formula	symmetry	case	functional	remark	result	lab value
Sc-Pd-Sn compound ScPdSn	P63mc	-	PBEsol	-	compression modulus 97 GPa	-
AgHg2InTe4 (silver mercury indium telluride)	I-42m	-	PET-OMat-S+D3(BJ) (machine-learned potential)	-	compression modulus 41 GPa	-
PtPdGe4	P4/mmm	-	PBEsol	-	DOS near E_F (about ±0.2 eV) 0.400 states/eV per atom	-
Ti-Ta-Nb compound TiTaNb	P3m1	-	PET-OMat-S (machine-learned potential)	-	formation enthalpy 0.02 eV/atom	-
Nb3B2 (niobium boride)	P4/mbm	-	r2SCAN+D3(BJ)+SOC	-	formation enthalpy -0.73 eV/atom	-
Rb3NaI8 (rubidium sodium iodide)	Cm	-	PBEsol	doubtful	direction-averaged hole mass m_h (harmonic mean) 0.329 m_0	-
BaCaO2 (barium calcium oxide)	P63/mmc	-	WC	-	calculated band gap E_g 2.80 eV	-
Ni-Al compound Ni2Al3	I4/mmm	-	r2SCAN	-	volume 12.5 Å3/atom	-
La-Lu-Cu compound LaLu2Cu	P4mm	-	SevenNet-l3i5 (machine-learned potential)	-	formation enthalpy -0.12 eV/atom	-
InGdPtGe2 (indium gadolinium platinum germanide)	I-4m2	-	HSE06	-	calculated band gap E_g 0.00 eV	-
tellurium	P3121	applied [0001]–[1-100] shear of +1.5%	LDA	doubtful: it relaxed to a cell whose proportions differ from the given one's by over 8%; without LO-TO splitting	maximum zone-center phonon frequency (no LO-TO splitting) 126 cm^-1	unstrained Te (P3221): highest zone-centre phonon = 141 cm⁻¹ (Raman at room temperature)
ScZnAlO4	R3m	-	PBEsol	-	calculated direct band gap 3.167 eV	-
NaIrS2 (sodium iridium sulfide)	P-3m1	-	PET-OMat-S (machine-learned potential)	without LO-TO splitting	maximum zone-center phonon frequency (no LO-TO splitting) 342 cm^-1	-
Hg5S2Te3	R3m	-	r2SCAN+D3(BJ)	-	calculated band gap E_g 0.00 eV	-
K2Tl2SeS3	Fmm2	-	PBEsol	-	longitudinal sound speed in the polycrystalline material 2.780 km/s; transverse wave speed c_T in a polycrystalline solid 1.564 km/s; θ_D from elastic constants 174.2 K	-
BaBSe3	P1	-	r2SCAN	-	static relative permittivity 10.0	-